When ordered Mg₀.₄Cd₀.₆Te [I-4m2, #119] (uniaxial strain ∥ [100]: +1.6%) is calculated with optB88-vdW, the computed smallest direct gap is 1.134 eV. Experiment gives Mg0.4Cd0.6Te (alloy, F-43m) a band gap of 2.35 eV (film, 5 K).
When Y3GaN [Pm-3m] (-0.8% uniaxial strain along [001]) is calculated with r2SCAN+SOC, the volume is 21.1 Å³ per atom.
When Ag₂Au [C2/m, #12] (-2.25% (001) biaxial strain) is calculated with r2SCAN+D3(BJ)-ATM, the density of states within about 0.2 eV of the Fermi level is 0.242 states/eV per atom, the energy relative to the unstrained cell is 8.705 meV/atom and the mean in-plane stress, positive in tension is -3.969 GPa.
When Ga4TeSeS2 [Cm] is calculated with rVV10, the mean electron effective mass is 0.11 electron masses.
We ran PBEsol on Al7P4Sb3 [R3m] and found that its lowest optical phonon at the zone centre (negative if imaginary) is 33.95 cm⁻¹, its mean lattice thermal conductivity at 300 K is 18.40 W/(m K), its lattice thermal conductivity across the c axis at 300 K is 22.88 W/(m K) and its mean lattice thermal conductivity at 300 K with a single isotope of each element is 18.53 W/(m K).
We ran M05-2X on SnGeSi₄ [Imm2, #44] (at 0.5 GPa) and found that its computed band gap is 2.64 eV.
When Al₄Ti₅Y [P4/mmm, #123] is calculated with PET-OMat-S (machine-learned potential), the elastic constant C44 is 72.81 GPa, the Poisson's ratio (Hill average) is 0.269, the longitudinal speed of sound in a polycrystal is 6.271 km/s, the transverse speed of sound in a polycrystal is 3.527 km/s and the elastic Debye temperature is 449.2 K.
When La4Se3SAt4 [Cm] is calculated with rVV10, the formation energy is -1.84 eV per atom.
When Sr2BiCl [R-3m] is calculated with PET-OMat-S (machine-learned potential), the shear modulus (Hill average) is 7.75 GPa, the Young's modulus (Hill average) is 20.64 GPa, the elastic constant C11 is 39.02 GPa, the elastic constant C12 is 18.44 GPa, the elastic constant C13 is 14.95 GPa and the elastic constant C33 is 21.04 GPa.
We ran SCAN on LuLiS₂ [I4₁/amd, #141] and found that its volume is 19.2 Å³ per atom.
We ran HSE06+D3(BJ) on InS₃ [P1, #1] and found that its formation energy is -0.44 eV per atom.
When SnZnAu₂S₃Se [P1, #1] is calculated with r2SCAN+SOC (remark: doubtful: it includes the strain energy of another functional's geometry), the formation energy is -0.35 eV per atom.